First-principles data

At the HSE06 level, Ti3Mo (space group Immm) shows a formation energy per atom of 0.0 eV atom⁻¹.

According to PET-MAD-S 1.6 (machine-learned potential), Pt2Pd (space group I4/mmm) has a mean atomic volume of 15 Å^3/atom.

At the HSE06 level, CuAgGe4P6 (space group Cm) (remark: doubtful) shows a calculated E_gap of 0.3 eV.

According to MACE-MPA-0 (machine-learned potential), ScPdAuZn (space group F-43m) has a lowest zone-center optical phonon frequency (negative if imaginary) of 80.14 cm⁻¹.

According to PBEsol, FrKBr2 (space group R-3m) has a one-third of the trace of the high-frequency dielectric tensor of 2.737, a long-wavelength index of refraction (isotropic average) of 1.654 and a refractive index difference n_e − n_o of 0.013.

At the HSE06 level, BaCa3ZnAg (space group Imm2) shows a mean atomic volume of 35 Å^3/atom.

According to HSE06, RuPdSi (space group F-43m) (remark: doubtful: it includes the strain energy of another functional's geometry) has a formation energy per atom of -0.5 eV atom⁻¹.

According to HSE06, InAl2N3 (space group P-3m1) (-0.8% uniaxial strain along [11-20]) has a calculated E_gap of 3.9 eV.

According to PBEsol, VCr2 (space group Fd-3m) (remark: without LO-TO splitting) has a top zone-centre optical mode of 475 cm⁻¹.

At the PET-MAD-S 1.6+D3(BJ) (machine-learned potential) level, CsRbAgCl7 (space group I-4m2) (remark: doubtful: the cell and its end members may not have kept one structure) shows an excess enthalpy over a mechanical mixture of I4/mmm Cs2AgCl7 and I4/mmm Rb2AgCl7 of 0.508 meV atom⁻¹.

At the PBEsol level, HfZrVN3 (space group P-6m2) shows a bulk elastic modulus of 280 GPa.

According to r2SCAN-L, FeMn (space group Pm-3m) has a near-Fermi-level density of states (DOS, window half-width ≈ 0.2 eV) of 1.005 states/eV per atom, a mean Fermi speed of 3.414 10⁵ m/s, a near-E_F spin polarization of 76.10 % and a maximum atom-resolved spin moment of 2.361 Bohr magnetons.

At the PBEsol level, NaAgS (space group P4/nmm) shows a stiffness matrix element C33 of 80.83 GPa, a stiffness matrix element C44 of 18.94 GPa, a ν_H of 0.305, a speed of sound (longitudinal, polycrystalline) of 4.066 km s⁻¹, a v_t (polycrystal) of 2.154 km s⁻¹ and a Debye characteristic temperature from elastic data of 268.0 K.

At the HSE06 level, Ga3B2NAs4 (space group R3m) shows a mean atomic volume of 17 Å^3/atom.

At the r2SCAN level, Ba2N (space group P4/nmm) (on the lattice of Ba2O) shows an out-of-plane (c-axis) ρλ product of 298.2 10⁻¹⁶ Ω m².

At the AM05 level, TiNiSi4 (space group C2/m) shows a calculated E_gap of 0.0 eV.

At the r2SCAN level, KAuS3 (space group C2/c) shows a lowest zone-center optical phonon frequency (negative if imaginary) of 13.84 cm⁻¹.

At the r2SCAN level, GeS2 (space group Pna2_1) (remark: without LO-TO splitting) shows a top zone-centre optical mode of 420 cm⁻¹.

According to CHGNet 0.3.0+D3(BJ) (machine-learned potential), SC16 GaAs (space group Pa-3) (+2.25% biaxial strain in the (111) plane) has an E_strain of 4.041 meV atom⁻¹ and a mean in-plane stress (negative in compression) of 1.148 GPa.

At the TM level, Mn3SnGe2 (space group P6/mmm) shows a mean atomic volume of 15 Å^3/atom.

At the r2SCAN level, SrAl2S2Se2 (space group Cccm) (remark: doubtful) shows a m_e* of 0.66 m₀.

As measured, BN (hexagonal (layered), P63/mmc) has a smallest direct gap of 6.42 eV (film, 300 K, photocurrent excitation spectroscopy). At the r2SCAN level, BN (space group F-43m) (+2% [001] uniaxial strain) shows a calculated E_g (direct) of 9.390 eV.

At the r2SCAN level, Pb2CuO4 (space group I4/mmm) shows a formation energy per atom of -0.8 eV atom⁻¹.

At the PBEsol level, TiPtAl5 (space group P4/mmm) shows a formation energy per atom of -0.5 eV atom⁻¹.